DFT results

r2SCAN+U predicts that BaW2O6 (C2/m) has a shear modulus G of 32 GPa and an E of 87 GPa. r2SCAN gives uranium trisilicide (Pm-3m) a shear modulus G of 97 GPa and an E of 230 GPa. r2SCAN gives Sc4MgNa2Si8O24 (C2/m) a shear modulus G of 53 GPa and an E of 131 GPa. r2SCAN predicts that the cesium scandium sulfide Cs4Sc2S5 (P-1) has a shear modulus G of 5 GPa and an E of 13 GPa. r2SCAN gives MgNiP (F-43m) a shear modulus G of 41.2 GPa and an E of 111 GPa. r2SCAN predicts that GdLuO3 (C2) has a shear modulus G of 66 GPa and an E of 172 GPa. r2SCAN predicts that AlP (P42/mnm) has a shear modulus G of 35 GPa and an E of 91 GPa. r2SCAN predicts that ordered Zr0.5Ti0.5O2 (P2/c) has a shear modulus G of 87 GPa and an E of 228 GPa. Experiment gives Zr0.5Ti0.5O2 (alloy, Pbcn) a Young's modulus of 161 GPa (impulse excitation on ceramics of several porosities). r2SCAN+rVV10 gives ordered CdSnSb0.5P1.5 (C2) a shear modulus G of 27 GPa and an E of 71 GPa. r2SCAN+U gives the iron gallium rhodium oxide FeGaRh2O6 (R3) a shear modulus G of 83 GPa and an E of 222 GPa. r2SCAN+rVV10 gives Hf3Te4 (P63/m) a shear modulus G of 33 GPa and an E of 83 GPa. r2SCAN+rVV10 gives CuAu-ordered GaAs0.5P0.5 (P-4m2) a shear modulus G of 53 GPa and an E of 130 GPa. r2SCAN+rVV10 predicts that GaHgSi5As3 (P1) has a shear modulus G of 50 GPa and an E of 123 GPa. r2SCAN gives radium oxide (Fm-3m) a shear modulus G of 32 GPa and an E of 84 GPa. r2SCAN predicts that InPbCaLiSe4 (Imma) has a shear modulus G of 28 GPa and an E of 72 GPa. r2SCAN gives Re3CN (P63mc) a shear modulus G of 237 GPa and an E of 595 GPa. r2SCAN+rVV10 predicts that In3AlN4 (I-42m) has a shear modulus G of 69 GPa and an E of 181 GPa. r2SCAN gives Al20Rh5YSr4Si10 (P4/m) a shear modulus G of 56 GPa and an E of 142 GPa. r2SCAN+rVV10 gives molybdenum disulfide (R-3m) a shear modulus G of 36 GPa and an E of 89 GPa. Experiment gives MoS2 (phase not stated) a Young's modulus of 270 GPa (ultrathin 2D layer). r2SCAN predicts that Ge5S6 (F-43m) has a shear modulus G of 22 GPa and an E of 53 GPa. r2SCAN gives the barium niobium oxide BaNb3O6 (P-62m) a shear modulus G of 55 GPa and an E of 144 GPa. PBEsol predicts that Pu2C3-type thorium sesquicarbide has a shear modulus G of 91 GPa and an E of 228 GPa. r2SCAN predicts that MAX-phase GaTa2C has a shear modulus G of 121 GPa and an E of 306 GPa. PBEsol predicts that the zirconium nitride Zr4N3 (P4/mmm) has a shear modulus G of 101 GPa and an E of 263 GPa.